Computed values

Q: What does r2SCAN+rVV10 give for monoclinic CdSnSb2 (space group P21/c, No. 14)?
A: The atomic volume is 32.0 A^3/atom.

Task: estimate the DFT-r2SCAN result for tetragonal CaSc2Si2 (space group P42/mnm, No. 136).
Answer: total magnetic moment per atom 0.00 Bohr magnetons per atom

Task: estimate the a learned potential, quasi-harmonic to first order, on a structure that the potential relaxed and DFT didn't result for rhombohedral CuZr2N3 (space group R-3m, No. 166).
Answer: αL (directional avg., 300 K, ML potential) 3.4 ppm/K, average linear CTE (300–1000 K, MLIP) 4.6 ppm/K, average Grüneisen parameter at 300 K from a machine-learning potential 0.85, αV KT (300 K, ML potential) 2.03 MPa/K, αa(300 K) from a machine-learned interatomic potential 4.8 ppm/K and linear thermal expansion coefficient along the b axis at 300 K from a machine-learned potential 4.8 ppm/K

Task: estimate the DFT-r2SCAN result for monoclinic Au3HSe2O8 (space group C2/m, No. 12).
Answer: crystal density 6.46 g/cm3, decomposition energy (negative if stable) 41 meV per atom and cohesive energy 3.34 eV atom⁻¹

Q: What does DFT-r2SCAN give for rhombohedral RbOs(BO3)2 (space group R-3, No. 148)?
A: The maximum atomic magnetic moment μ_max is 1.37 μB, the μ_0M_s is 0.00 T and the E(lowest non-FM order) − E(FM) is -32 meV per magnetic atom.

Q: What does DFT-HSE06 give for CaFe3O4 (space group I-42m)?
A: The calculated min. direct gap is 2.54 eV.

Task: estimate the r2SCAN+rVV10 result for triclinic (AsF3)(BF3) (space group P-1, No. 2).
Answer: atomic volume 14.3 A^3/atom

Task: estimate the r2SCAN+U result for orthorhombic KBa2SrCrTiRu2O12 (space group Cmme, No. 67).
Answer: energy gain of noncollinear order over the lowest collinear state 5.0 meV per magnetic atom, non-collinear energy gain ΔE at fixed cell and atomic positions 4.8 meV per magnetic atom, noncoplanar energy gain ΔE vs. the lowest collinear or coplanar spin arrangement 0.0 meV per magnetic atom, energy gain of the lowest magnetic state found (collinear or noncollinear) over the trial's own order 5.0 meV per magnetic atom, angle between the closest noncollinear magnetic moments 161 degrees and net magnetisation per magnetic atom with non-collinear spins allowed 0.63 μB

Task: estimate the DFT-r2SCAN result for trigonal Si4C4HF (space group P3m1, No. 156).
Answer: atomic volume 10.5 A^3/atom

Task: estimate the DFT-r2SCAN result for tetragonal ScRhP (space group P4/nmm, No. 129).
Answer: total magnetic moment per atom 0.00 Bohr magnetons per atom

Task: estimate the DFT-r2SCAN result for tetragonal V3Mn5NiGa3 (space group I-4m2, No. 119).
Answer: maximum atomic magnetic moment μ_max 3.33 μB, μ_0M_s 0.72 T and modulus of the electron spin polarization P(EF) 11 %

Task: estimate the r2SCAN+rVV10 result for RhNb2O7 (space group C2221).
Answer: E_form -2.29 eV atom⁻¹

Task: estimate the r2SCAN+rVV10 result for monoclinic Ti2SiS5 (space group C2/m, No. 12) (remark: the magnetic order is undecided).
Answer: total magnetic moment per atom 0.06 Bohr magnetons per atom

Task: estimate the DFT-r2SCAN result for PON (space group Cmcm).
Answer: E_form -1.04 eV atom⁻¹
Measurements on PON (alloy, I-42d) find a formation enthalpy of -371.7 kJ/mol, or -1.284 eV/atom (298 K, high-temperature solution calorimetry in sodium molybdate melt).

Task: estimate the DFT-r2SCAN result for orthorhombic monostrontium ruthenate (1 1 1).
Answer: E_surf 1.42 J/m²

Task: estimate the DFT-r2SCAN result for LiI (space group Fm-3m).
Answer: crystal density 4.08 g/cm3, decomposition energy (negative if stable) 23 meV per atom and cohesive energy 2.78 eV atom⁻¹
In experiments on it, the density is 4.08 g/cm³ (cubic) and the cohesive energy is 544 kJ/mol (sum over several changes of state).

Q: What does r2SCAN+rVV10 give for strontium dicarbide-II?
A: The total magnetic moment per atom is 0.00 Bohr magnetons per atom.

Q: What does DFT-r2SCAN give for monoclinic Ba2MoN2 (space group C2/m, No. 12)?
A: The crystal density is 5.53 g/cm3, the decomposition energy (negative if stable) is 169 meV per atom and the cohesive energy is 4.55 eV atom⁻¹.

Q: What does DFT-r2SCAN give for B20 iron monogermanide?
A: The atomic volume is 13.2 A^3/atom.
Experiment gives it a volume of 12.89 Å³/atom (diffraction).

Task: estimate the DFT-r2SCAN result for orthorhombic Co3Ni4 (space group Immm, No. 71).
Answer: E_form -0.01 eV atom⁻¹

Task: estimate the r2SCAN+rVV10 result for orthorhombic InGaGe2Te (0 1 1) (space group Imma, No. 74).
Answer: E_surf 0.74 J/m²

Task: estimate the DFT-r2SCAN result for tetragonal Li2BeGeO4 (space group I-4, No. 82).
Answer: compression modulus 110 GPa

Task: estimate the DFT-r2SCAN result for trigonal ZnMoN2 (space group P3m1, No. 156).
Answer: total magnetic moment per atom 0.00 Bohr magnetons per atom

Q: What does DFT-r2SCAN give for orthorhombic ZrRuB2 (space group Pnma, No. 62)?
A: The E_form is -0.79 eV atom⁻¹.